Simulation summary

According to SCAN, RuTiHf2N4 in Pmmm (at p = 6 GPa) has a density of states within about 0.2 eV of the Fermi energy of 0.449 states/eV per atom. According to DFT (LDA), Al2In2N3P in Pmm2 (with the lattice vectors of Ga2Al2N3P) has a density of states within about 0.2 eV of the Fermi energy of 0.057 states/eV per atom. According to DFT-r2SCAN, BaSrPb2O6 in P4mm has a density of states within about 0.2 eV of the Fermi energy of 0.191 states/eV per atom. According to DFT-PBEsol, TiCrAlC in P-3m1 (+2% biaxial strain in the (0001) plane, other dimensions held) has a density of states within about 0.2 eV of the Fermi energy of 0.481 states/eV per atom. At the DFT-PBE level, ordered W0.5Mo0.5N in P6_3/mmc shows a density of states within about 0.2 eV of the Fermi energy of 0.361 states/eV per atom. According to DFT-r2SCAN, ordered Sn0.375Si0.125Ge0.5 in Amm2 ([001] axis strained uniaxially by +1.6%) (remark: doubtful: the k-mesh, or the interpolation on it, may be too coarse) has a density of states within about 0.2 eV of the Fermi energy of 0.062 states/eV per atom. At the DFT-PBE level, cubic perovskite RuSrO3 shows a density of states within about 0.2 eV of the Fermi energy of 0.475 states/eV per atom, a spin polarization P close to the Fermi level of -0.66 % and a maximum site-projected spin moment of 1.253 Bohr magnetons. As measured, RuSrO3 (Pnma) has an ordered moment of 1.4 μB (for Ru, neutron powder diffraction). According to LAK, NbTiCl6 in Fm-3m has a density of states within about 0.2 eV of the Fermi energy of 0.730 states/eV per atom. At the DFT-PBE level, CoPtOSe in R3m ([1-100] axis strained uniaxially by +1.5%) (remark: doubtful) shows a density of states within about 0.2 eV of the Fermi energy of 0.437 states/eV per atom. At the DFT-PBE level, ZnSe in P6_3/mmc (remark: doubtful) shows a density of states within about 0.2 eV of the Fermi energy of 0.090 states/eV per atom. At the DFT (LDA) level, WTaS2Se2 in P-6m2 shows a density of states within about 0.2 eV of the Fermi energy of 0.462 states/eV per atom. According to DFT-r2SCAN, D022 Al3Mo ([110] axis strained uniaxially by +1.6%) has a density of states within about 0.2 eV of the Fermi energy of 0.706 states/eV per atom, an average electron speed at the Fermi level of 3.359 10⁵ m/s, an energy relative to the unstrained structure of 3.380 meV atom⁻¹ and a uniaxial tensile stress (negative in compression) of 4.537 GPa. According to DFT-PBE, NbN in Fm-3m has a density of states within about 0.2 eV of the Fermi energy of 0.455 states/eV per atom, an average electron speed at the Fermi level of 8.644 10⁵ m/s, a Voigt–Reuss–Hill shear modulus of 125.2 GPa, a Hill Young's modulus E_H of 330.5 GPa, an elastic stiffness c11 of 640.0 GPa and an elastic stiffness c12 of 139.3 GPa. In the lab, NbN (Fm-3m) shows a shear modulus of 165 GPa (Voigt average of elastic constants measured by neutron scattering), a Young's modulus of 360 GPa (cubic, 298 K), a C11 of 608 GPa (295 K, neutron scattering) and a C12 of 134 GPa (295 K, neutron scattering). At the DFT-r2SCAN level, AlTi in P-6m2 (+1.6% (11-20) biaxial strain) shows a density of states within about 0.2 eV of the Fermi energy of 1.096 states/eV per atom, an average electron speed at the Fermi level of 3.196 10⁵ m/s, an energy relative to the unstrained structure of 3.752 meV atom⁻¹ and a mean biaxial stress (tension positive) of 2.594 GPa. According to DFT-PBEsol, Ni3Zn3GaSb in Amm2 (+1.2% biaxial strain in the (001) plane) has a density of states within about 0.2 eV of the Fermi energy of 0.404 states/eV per atom, an energy relative to the unstrained structure of 1.432 meV atom⁻¹ and a mean biaxial stress (tension positive) of 1.738 GPa. According to SCAN, ordered Ta0.6Nb0.4C in C2/m (-1.2% (001) biaxial strain) has a density of states within about 0.2 eV of the Fermi energy of 0.314 states/eV per atom. According to DFT-PBE, MoVN2 in Pmm2 has a density of states within about 0.2 eV of the Fermi energy of 0.493 states/eV per atom and an average electron speed at the Fermi level of 3.758 10⁵ m/s. According to DFT (LDA), bcc Mo has a density of states within about 0.2 eV of the Fermi energy of 0.629 states/eV per atom, an average electron speed at the Fermi level of 8.084 10⁵ m/s, a Voigt–Reuss–Hill shear modulus of 125.3 GPa, a Hill Young's modulus E_H of 328.8 GPa, an elastic stiffness c11 of 508.8 GPa and an elastic stiffness c12 of 184.2 GPa. Measurements on Mo (Im-3m) find a shear modulus of 120 GPa (bcc), a Young's modulus of 320 GPa (bcc, 293 K), a C11 of 460 GPa (single crystal, 293 K, ultrasonic) and a C12 of 176 GPa (bcc). According to DFT (LDA), NbY in Cm has a density of states within about 0.2 eV of the Fermi energy of 1.356 states/eV per atom. At the r²SCAN+rVV10 level, B2NAs in P-6m2 (on the lattice of B2NP) shows a density of states within about 0.2 eV of the Fermi energy of 0.009 states/eV per atom. At the DFT-PBE level, Hf2Zr2CN3 in Imm2 (+2% biaxial strain in the (010) plane, other dimensions held) shows a density of states within about 0.2 eV of the Fermi energy of 0.268 states/eV per atom. At the DFT-PBE level, SnTaSe4 in P-3m1 (with the lattice vectors of VSnSe4) shows a density of states within about 0.2 eV of the Fermi energy of 0.336 states/eV per atom. According to DFT-PBEsol, SnCuIn2 in C2/m (at p = 1 GPa) has a density of states within about 0.2 eV of the Fermi energy of 0.386 states/eV per atom and an average electron speed at the Fermi level of 11.16 10⁵ m/s. According to DFT-PBEsol, RuPt2NiSi4 in Pm has a density of states within about 0.2 eV of the Fermi energy of 0.358 states/eV per atom, a spin polarization P close to the Fermi level of -0.13 % and a maximum site-projected spin moment of 0.169 Bohr magnetons.